Calculated properties

[DFT-r2SCAN] Al2B2GaN5 [No. 44], at 8 gigapascals: calculated band gap = 3.29 eV
[SevenNet-0 (machine-learned potential)] O3PdSr [No. 186]: volume = 14.4 Å^3/atom
[HSE06+D3] BrI3Mg2 [No. 6], -3% uniaxial strain parallel to [010]: calculated band gap = 4.37 eV
[rSCAN] PtTe2 [P-3m1], -1.6% biaxial strain in the (0001) plane: volume = 26.1 Å^3/atom [expt.: unstrained PtTe2 (P-3m1): volume = 24.43 Å³/atom (diffraction)]
[MS2] PdTa [No. 123]: D(E) averaged from about 0.2 eV below to about 0.2 eV above EF = 0.737 states/eV per atom, average vF = 5.139 10⁵ m/s
[CAM-B3LYP] BaCdO2 [No. 152]: Hill shear modulus = 22.51 GPa, Hill Young's modulus EH = 61.59 GPa, C11 = 115.6 GPa, C12 = 73.12 GPa, C13 = 56.33 GPa, C33 = 103.8 GPa
[r2SCAN+D3(BJ)] Mg3Pd6AgAu2 [C2/m]: volume = 15.5 Å^3/atom
[DFT-r2SCAN] AgInIrMg [No. 216]: calculated band gap = 0.00 eV